{"compound": "Zn2SiGeSb4", "space_group": "I-4", "method": "HSE06", "volume [Å³ per atom]": 28.1}
{"compound": "Au6TeO6", "space_group": "R-3", "method": "MACE-MPA-0 (machine-learned potential)", "volume [Å³ per atom]": 16.1}
{"compound": "MoV3C4", "space_group": "Pmm2", "method": "PBEsol", "volume [Å³ per atom]": 11.5}
{"compound": "In3Al2GaP6", "space_group": "C2/m", "method": "HSE06", "volume [Å³ per atom]": 18.4}
{"compound": "BiNbO4", "space_group": "P-1", "expt.": "volume = 13.55 Å³/atom (diffraction)", "method": "SevenNet-l3i5+D3(BJ) (machine-learned potential)", "volume [Å³ per atom]": 13.8}
{"compound": "BiTeF", "space_group": "P3m1", "system": "uniaxial strain ε = -0.8% along [11-20]", "method": "r2SCAN+D3(BJ)-ATM+SOC", "volume [Å³ per atom]": 25.2}
{"compound": "ZrGeO4", "space_group": "Pmn21", "expt.": "ZrGeO4 (I41/a): volume = 10.41 Å³/atom (diffraction)", "method": "r²SCAN", "volume [Å³ per atom]": 11.1}
{"compound": "intermetallic NiAl4Ga", "space_group": "P4/mmm", "method": "LDA", "volume [Å³ per atom]": 16.1}